Task: estimate the HSEsol result for monoclinic Ca7NaSe16Sn4 (space group No. 12).
Answer: calculated band gap 0.00 eV

Task: estimate the HSE result for orthorhombic germanium diselenide (space group No. 43).
Answer: calculated band gap 2.53 eV
In experiments on GeSe2 (amorphous, glass), the optical gap is 2.24 eV (approximate).

Q: What does HSE give for hexagonal AsKZn (space group No. 194)?
A: The calculated band gap is 1.24 eV.

Task: estimate the HSE result for monoclinic AuCaO2 (space group No. 12).
Answer: calculated band gap 2.22 eV

Q: What does r²SCAN give for trigonal Ge3Ti4V (space group No. 162)?
A: The calculated band gap is 0.00 eV.

Q: What does GW (G₀W₀@r²SCAN) give for rutile stannic oxide (space group No. 136) (start: r²SCAN)?
A: The calculated band gap is 3.48 eV.
As measured, SnO2 (P42/mnm) has a band gap of 3.5 eV (n-type electrode).

Task: estimate the DD-RSH-CAM with spin-orbit coupling result for Cu2ZnSiS4 (space group Pmn21).
Answer: calculated band gap 3.29 eV
In the lab, Cu2ZnSiS4 (Pmn21) shows a band gap of 2.99 eV (wurtz-stannite, indirect, E perpendicular to c, extrapolated to 0 K).

Task: estimate the HSE result for triclinic CuO48P16Sn3Zn4 (space group No. 1).
Answer: calculated band gap 2.39 eV

Q: What does HSE give for Rh2As (space group Pnma)?
A: The calculated band gap is 0.00 eV.

Q: What does DD-r²SCANH with spin-orbit coupling give for InClF2 (space group P42/mnm)?
A: The calculated band gap is 6.40 eV.

Q: What does G0W0 with spin-orbit coupling give for monoclinic SbSe3Y (space group No. 11)?
A: The calculated band gap is 1.61 eV.

Task: estimate the DD-r²SCANH with spin-orbit coupling result for Sr2CdP2 (space group Cmc21).
Answer: calculated band gap 1.92 eV

Task: estimate the HSE result for monoclinic CMo7S16 (space group No. 8).
Answer: calculated band gap 0.60 eV

Task: estimate the HSE result for cubic Bi2MgS4 (space group No. 227).
Answer: calculated band gap 2.28 eV

Q: What does r²SCAN+rVV10 give for CuTaO3 (space group C2/m)?
A: The calculated band gap is 1.82 eV.
In experiments on CuTaO3 (R-3c), the band gap is 2.23 eV (powder, diffuse reflectance).

Task: estimate the HSE result for BiSb2Se2 (space group C2/m).
Answer: calculated band gap 0.39 eV